First-principles data

tetragonal SrCaHf2O6 [No. 123] by MACE-MPA-0 (machine-learned potential) → bulk modulus K 167 GPa
In6AlSb7 [Cm] by PET-OMat-S (machine-learned potential) → bulk modulus K 41 GPa
cubic Ru [No. 225] by MACE-MPA-0 (machine-learned potential) → bulk modulus K 322 GPa; vs experiment: Ru (hcp, P63/mmc): bulk modulus 320.8 GPa
tetragonal LaZnSbSe [No. 129] by SevenNet-l3i5 (machine-learned potential) (remark: doubtful: it relaxed to a cell whose proportions differ from the given one's by over 8%) → bulk modulus K 53 GPa
Sc3BPb [Pm-3m] by MACE-MPA-0 (machine-learned potential) → bulk modulus K 64 GPa
SnPb3Te4 [Pm-3m] by PBEsol → bulk modulus K 46 GPa
rhombohedral CdHg4S5 [No. 160] by PET-MAD-S 1.6 (machine-learned potential) → bulk modulus K 55 GPa
monoclinic TiPt2IrSi4 [No. 6] by MACE-MPA-0 (machine-learned potential) → bulk modulus K 174 GPa
monoclinic Cu2In2SSe3 [No. 5] by PET-OMAD-S (machine-learned potential) → bulk modulus K 63 GPa
trigonal CdSe [No. 154] by PET-OMAD-S+D3(BJ) (machine-learned potential) (remark: doubtful) → bulk modulus K 80 GPa; vs experiment: CdSe (wurtzite, P63mc): bulk modulus 53 GPa
L12 Ni3Pt [Pm-3m] by EAM (force field) → bulk modulus K 211 GPa
antiperovskite Sc3BIn [No. 221] by MACE-MPA-0 (machine-learned potential) → bulk modulus K 69 GPa